First-principles data

## 1T-PtS2 [P-3m1], -1.2% biaxial strain parallel to (0001)
GW (G0W0 from LDA) results
calculated lowest direct bandgap: 1.204 eV

## InBN2 [P-4m2]
DFT (LDA) results
Debye characteristic temperature from elastic data: 668.5 K

## HSnPO3, two-dimensional (2D) nanosheet, uniaxial strain of +2.25% in the sheet plane, transverse to the shortest primitive vector
SCAN results
VBM depth below vacuum: 6.44 eV

## R-Nb2O5 [C2/m], -2% biaxial strain parallel to (001)
HSE06@PBE results
remark: doubtful: the result may owe much to the strain of another method's geometry
calculated lowest direct bandgap: 5.189 eV
lab value: unstrained Nb2O5 (orthorhombic, Pbam): band gap = 3.5 eV

## ZrCl4 [P2/c], shear strain of +1.5% between the [010] and [001] directions
DFT (LDA) results
calculated lowest direct bandgap: 3.239 eV

## wurtzite CdSe [P63mc]
DFT-r2SCAN results
remark: without LO-TO splitting
highest phonon wavenumber at q = 0 (without LO–TO splitting): 184 cm⁻¹

## tetragonal WO3 [P4/ncc]
WC results
cell volume per atom: 13.5 Å^3/atom
lab value: volume = 13.74 Å³/atom (diffraction)

## YSc7N8 [P2/m]
DFT-r2SCAN results
remark: doubtful: it includes the strain energy of another functional's geometry
formation energy: -2.16 eV atom⁻¹

## h-MgO [P63/mmc], initialized in the wurtzite phase
DFT (LDA) results
density: 3.127 g/cm³
mean nearest-neighbour (NN) spacing: 1.995 angstrom
unit-cell parameter a: 3.456 angstrom
unit-cell parameter c: 4.139 angstrom
d_min(Mg–any atom): 1.995 angstrom
lab value: MgO (rock salt, Fm-3m): density = 3.584 g/cm³ (298 K, X-ray density)

## Al5N2Sb2As [C2]
PET-MAD-S 1.6 (machine-learned potential) results
formation energy: -0.53 eV atom⁻¹

## NaBi2 [Fd-3m]
DFT-r2SCAN results
remark: doubtful
density of states within about 0.2 eV of the Fermi energy: 0.575 states/eV per atom

## YInGa2O6 [P-3m1]
MACE-MPA-0 (machine-learned potential) results
remark: without LO-TO splitting
highest phonon wavenumber at q = 0 (without LO–TO splitting): 671 cm⁻¹